Computed values

selenium(IV) oxide (SeO2) (Pmc21), biaxial ε_∥ = -1.5%, (100) plane / TASK / median energy of the optical transitions 8.252 eV
Th2CrSnN2As2 (P-4m2) / DFT-r2SCAN / density of states within about 0.2 eV of the Fermi level 0.372 states/eV per atom / spin polarisation near the Fermi level -43.78 % / largest spin moment on one atom 3.837 μB
KIrO2 (P-3m1) / DFT-r2SCAN / calculated band gap 2.16 eV
CsH5P2O8 (P-1), biaxial ε_∥ = +1.5%, (100) plane / DFT-PBEsol / volume 12.4 Å³/atom; vs experiment: unstrained CsH5P2O8 (P-1): volume 12.22 Å³/atom (diffraction)
In3Ga2P3Sb2 (Imm2), with the lattice vectors of In3Ga2As3Sb2 / DFT-HSE06 / calculated smallest direct gap 0.163 eV
Sc4TiCd5 (P4/mmm), biaxial ε_∥ = -1%, (110) plane / HISS / density of states within about 0.2 eV of the Fermi level 0.460 states/eV per atom / spin polarisation near the Fermi level -5.13 % / largest spin moment on one atom 1.232 μB
InSn2TaO6 (Fm-3m) / DFT-HSE06 / onset of strong absorption (10 per μm) 3.399 eV / reflectance at 589 nm 20.18 % / refractive index at 589 nm 2.631 / refractive index at 193 nm 2.330 / extinction coefficient at 193 nm 2.470
L12 VPd3, biaxial ε_∥ = -0.5%, (001) plane / MEAM (force field) / energy relative to the unstrained cell 0.428 meV/atom / mean in-plane stress, positive in tension -0.958 GPa